Simulation summary

Q: What does DFT-PBEsol give for Pb7 Si4 Sn5 (space group P3m1)?
A: The volume is 32.9 Å³ per atom.

As measured, ZnF2 (P42/mnm) has a volume of 11.56 Å³/atom (293 K, diffraction).
Q: What does DFT-r2SCAN give for rutile ZnF2 (space group P42/mnm)?
A: The volume is 11.6 Å³ per atom.

Q: What does PET-OMat-S (machine-learned potential) give for MgIn2S2Se2 (space group C2)?
A: The volume is 28.0 Å³ per atom.

Q: What does DFT-PBEsol give for C2 In1 V1 (space group R3m) (+4.5% biaxial strain in the (11-20) plane)?
A: The volume is 14.3 Å³ per atom.

Task: estimate the DFT-PBEsol result for Cs2NaLaCl6 (space group P4/mmm) (at 8 GPa).
Answer: volume 26.4 Å³ per atom

Experimentally, In1 Te1 (Fm-3m) has a volume of 29.22 Å³/atom (diffraction).
Q: What does DFT (LDA) give for In1 Te1 (space group P-6m2)?
A: The volume is 34.3 Å³ per atom.

In experiments on unstrained SiC (24-layer polytype, R3m), the volume is 10.37 Å³/atom (diffraction).
Task: estimate the MACE-MPA-0 (machine-learned potential) result for 24R-SiC (space group R3m) (+2% biaxial strain in the (0001) plane).
Answer: volume 10.9 Å³ per atom

Experiment gives AlSb (F-43m) at ambient pressure a volume of 28.86 Å³/atom (diffraction).
Task: estimate the DFT-PBEsol result for cubic AlSb (at 4.5 GPa).
Answer: volume 27.1 Å³ per atom